Computed values

RbInS₂ in C2/c by r²SCANh → volume 30.0 Å³/atom; vs expt.: volume 29.33 Å³/atom (diffraction)
B2 ZrCo in Pm-3m by rev-vdW-DF2 → volume 15.8 Å³/atom; vs expt.: volume 16.29 Å³/atom (diffraction)
La₂ZrS₅ in Pnma by SCAN → volume 22.1 Å³/atom; vs expt.: volume 21.71 Å³/atom (100 K, diffraction)
CeN in Fm-3m by BEEF-vdW → volume 16.7 Å³/atom; vs expt.: volume 15.73 Å³/atom (diffraction)
Si2ON2 in Cmc21 by PBE0 → volume 11.9 Å³/atom; vs expt.: volume 11.70 Å³/atom (diffraction)
CoP₃ (cobalt triphosphide) in Im-3 by DFT (PBEsol) → volume 13.9 Å³/atom; vs expt.: volume 14.33 Å³/atom (diffraction)
Tl₂TeI₆ in P2₁/c by RPBE (remark: it relaxed far from the starting structure) → volume 57.1 Å³/atom; vs expt.: volume 40.12 Å³/atom (diffraction)
Zn₃In₂S₆ in P3m1 by vdW-DF3-opt2 → volume 21.6 Å³/atom; vs expt.: volume 22.29 Å³/atom (diffraction)
Mg₃Sb₂ (magnesium antimonide) in P-3m1 by OFR2 → volume 25.5 Å³/atom; vs expt.: volume 26.18 Å³/atom (diffraction)
α-tin selenide by PET-OMATPES (a learned potential that was trained on r²SCAN), at its own relaxed structure and not DFT's → volume 28.2 Å³/atom; vs expt.: SnSe (Fm-3m): volume 27.27 Å³/atom (diffraction)
Tl₃CuNb₂Se₁₂ in P2₁/c by LAK → volume 29.6 Å³/atom; vs expt.: volume 26.09 Å³/atom (175 K, diffraction)
K2Sn2S5 in C2/c by DFT (PBE) → volume 27.9 Å³/atom
pyrite-type platinum diantimonide by optB88-vdW → volume 23.6 Å³/atom; vs expt.: volume 22.28 Å³/atom (diffraction)
NbI₅ (niobium pentaiodide) in P-1 by revTPSS → volume 41.6 Å³/atom; vs expt.: volume 37.95 Å³/atom (diffraction)
orthorhombic barium iodide by LAK → volume 44.9 Å³/atom; vs expt.: volume 42.18 Å³/atom (diffraction)
LaV₂Al₂₀ in Fd-3m by rVV10 → volume 16.9 Å³/atom; vs expt.: volume 16.99 Å³/atom (293 K, diffraction)
monoclinic sodium nickel oxide by r²SCAN+U → volume 9.8 Å³/atom; vs expt.: volume 9.98 Å³/atom (diffraction)
K2NiF4-type Ba₂ZrS₄ by MS2 → volume 27.9 Å³/atom
Sr₂CuO₂Br₂ in I4/mmm by HSE06+D3 → volume 18.6 Å³/atom; vs expt.: volume 19.50 Å³/atom (diffraction)
AlN (aluminum nitride) in F-43m by RPBE → volume 10.9 Å³/atom; vs expt.: AlN (P63mc): volume 10.43 Å³/atom (diffraction)
xenotime thulium phosphate by r²SCAN+rVV10 → volume 11.4 Å³/atom; vs expt.: volume 11.62 Å³/atom (diffraction)
Tl₃TaS₄ in I-43m by BEEF-vdW → volume 31.4 Å³/atom; vs expt.: volume 28.20 Å³/atom (diffraction)
Rb₃Sb₂Br₉ in P-3m1 by r2SCAN meta-GGA → volume 37.1 Å³/atom; vs expt.: volume 37.89 Å³/atom (diffraction)
Cs₂ZnGe₃Se₈ in P2₁2₁2₁ by vdW-DF2 → volume 34.0 Å³/atom; vs expt.: volume 30.14 Å³/atom (293 K, diffraction)